crystal & space group & case & method & result & measured \\
\hline
LiRuF6 & P312 & - & r²SCAN-L & largest spin moment on one atom 2.082 μB & - \\
FeAuF6 & R-3 & - & r²SCANh & largest spin moment on one atom 4.145 μB & - \\
RbCrF6 & R-3 & (0001) in-plane biaxial strain of -3.6% & HSE06 & largest spin moment on one atom 0.899 μB; energy relative to the unstrained cell 4.287 meV/atom; mean in-plane stress, positive in tension -1.147 GPa & - \\
NiGa2S4 (nickel thiogallate) & C2/m & -4.5% [010] uniaxial strain, lateral dimensions fixed & optB88-vdW+U & largest spin moment on one atom 1.561 μB & - \\
SrCu2F6 & P-31m & - & r²SCAN+rVV10 & largest spin moment on one atom 0.785 μB & - \\
BaCrF6 & R-3m & -1% biaxial strain in the (0001) plane & r2SCAN & largest spin moment on one atom 1.782 μB; energy relative to the unstrained cell 1.152 meV/atom; mean in-plane stress, positive in tension -1.470 GPa & - \\
BiCrO3 (bismuth chromite) & R3c & - & PBEsol+SOC & largest spin moment on one atom 2.642 μB; largest orbital moment on one atom, in size 0.039 μB & BiCrO3 (C2/c): ordered moment 2.55 μB (for Cr, by neutron diffraction) \\
MgNiO2 & Pmmm & -4.5% [001] uniaxial strain & mBJ & largest spin moment on one atom 1.714 μB & - \\